* monoclinic TaLaBa2O6 (C2/m, #12): PBE0@PBE computed largest gap near E_F 6.086 eV, computed ε(lowest unoccupied) − ε(highest occupied) 6.086 eV
* Hf3Zr3N4O6 (Cm), V substituting for Hf (site 3 of 3), 11.1% V: LDA net spin magnetic moment per cell 1 μ_B, maximum site-projected spin moment 0.958 μ_B
* monoclinic Al9NbTa2 (C2/m, #12), (100) slab, 20.4 Å film: PET-OMat-S (machine-learned potential) surface energy γ 1.6 J/m^2
* TiMoSe2Te2 (P3m1), neutral Ti vacancy, 24-atom cell: rev-vdW-DF2 density of states N(E) averaged over approximately E_F ± 0.4 eV 0.327 states/eV per atom
* AlIn3Sb4 (P-43m): PBEsol enthalpy of mixing ΔH_mix from the F-43m end members AlSb and InSb 5.638 meV/atom
* beta-GaSe (P63/mmc), sheet, 2 layers: LDA electron affinity χ 4.1 eV [experiment: GaSe (phase not stated): electron affinity = 3.35 eV]
* orthorhombic BC2N (P2221, #17), (110) slab, 12.8 Å film: HSE06@PBE (remark: doubtful: the step to a band edge, which was taken from another method's bands, may not hold here) computed minimum direct energy gap 1.342 eV
* rhombohedral AlScMgO4 (R3m, #160), (11-20) slab, 8.2 Å film: PBE mean nearest-neighbour (NN) spacing 1.911 angstrom, film thickness measured between the outermost atomic centers 6.872 angstrom, minimum nearest-neighbour distance 1.777 angstrom
* Mg3ZnO4 (Pm-3m), In substituting for Mg, 1 in 12: r2SCAN (remark: doubtful) net spin magnetic moment per cell 0.364 μ_B, maximum site-projected spin moment 0.032 μ_B
* W2Mo2S5Se3 (Pm), neutral Mo-on-W antisite (next to 4 S and 2 Se), 24-atom cell: HSE06 computed largest gap near E_F 1.319 eV, computed ε(lowest unoccupied) − ε(highest occupied) 1.319 eV
* Si6SnGe5 (P31m): PBEsol (remark: doubtful: the gap is so narrow that the bands may be inverted) harmonic mean of the directional hole effective masses 0.157 m_e
* cubic TlMgH3 (Pm-3m, #221), Zn_Tl, 1 in 8: PBE (remark: doubtful) lattice volume change on a per-atom basis -2.135 %
* In2Bi2As3Br3, 2D sheet: LDA computed largest gap near E_F 0.401 eV, computed ε(lowest unoccupied) − ε(highest occupied) 0.401 eV
* CaPd3O4 (Pm-3n), H substituting for O, 1 in 16: PBEsol a 5.716 angstrom, average bond length at the dopant site (3 nearest neighbors) 1.843 angstrom, lattice volume change on a per-atom basis -0.685 %
* wurtzite indium nitride (P63mc, #186), S_N, 1 in 18: PBE a 3.617 angstrom, c-axis lattice parameter 5.866 angstrom, average bond length at the dopant site (4 nearest neighbors) 2.529 angstrom, lattice volume change on a per-atom basis 3.273 %
* rhombohedral CrSiTe3 (chromium silicon telluride) (R-3, #148), 2D sheet, 1 layer: LDA maximum site-projected spin moment 2.828 μ_B
* α-tin selenide (Pnma, #62), 2D sheet, 4 layers: PBE ionisation energy 4.3 eV [experiment: SnSe (orthorhombic (GeS-type, Pnma)): ionisation energy = 4.92 eV ((100) face, XPS secondary cut-off)]
* rhombohedral Ga5As4Sb (R3m, #160), (11-20) slab, 6.1 Å film: WC ionisation energy 4.9 eV
* SnGeSb4Te8 (Cm): PET-MAD-S 1.6+D3(BJ) (machine-learned potential) lowest optical phonon frequency at Γ (imaginary shown as negative) 33.93 1/cm
* 1T-titanium ditelluride, 2D sheet, 4 layers: PBE+D3(BJ) cleavage energy 0.7 J/m^2
* Zr8C3N5 (Cmm2), Nb substituting for Zr (site 2 of 4), 6.25% Nb: PBEsol density of states N(E) averaged over approximately E_F ± 0.4 eV 0.282 states/eV per atom
* monoclinic Mo3Ti2 (C2/m, #12), (100) slab, 6.3 Å film: LDA density of states N(E) averaged over approximately E_F ± 0.2 eV 1.298 states/eV per atom
* tetragonal Al (aluminum) (I4/mmm, #139): PBEsol compression modulus 82 GPa [experiment: Al (Fm-3m): bulk modulus = 70 GPa]
* monoclinic CSi7 (Cm, #8), (010) slab, 5.4 Å film: WC (remark: doubtful: it includes the strain energy of another functional's geometry) surface energy γ 1.3 J/m^2
* orthorhombic GaIn2P3 (Imm2, #44), (100) slab, 8.0 Å film: LDA mean nearest-neighbour (NN) spacing 2.384 angstrom, film thickness measured between the outermost atomic centers 6.537 angstrom, minimum nearest-neighbour distance 2.301 angstrom
* rock-salt TiN (Fm-3m), neutral N vacancy, 32-atom cell, N-rich: PET-OMat-S (machine-learned potential) formation energy 2.7 eV
* Nb4Te3SSe4, 2D sheet: PBE (remark: doubtful: it includes the strain energy of another functional's geometry) E_mix (reference: NbSSe and NbTeSe sheets of the same type) -6.736 meV/atom
* hexagonal CuAgLa2Si2 (P-6m2, #187), (11-20) slab, 8.5 Å film: PBE+D3 (remark: doubtful: it includes the strain energy of another functional's geometry) surface energy γ 1.5 J/m^2
* tetragonal GaSb (gallium antimonide) (I-4m2, #119), (100) slab, 13.9 Å film: PET-OMat-S (machine-learned potential) surface energy γ 0.2 J/m^2
* monoclinic GaInTeSe (P2/m, #10): PBE formation enthalpy -0.3 eV per atom
* trigonal Sn2SiGe3 (P3m1, #156), neutral V_Si (next to 4 Sn), 36-atom cell: HSE06 (remark: doubtful) net spin magnetic moment per cell 0.500 μ_B, maximum site-projected spin moment 0.048 μ_B
* orthorhombic Ni2Y2Ge (Immm, #71), (100) slab, 8.2 Å film: PBEsol electron work function 3.6 eV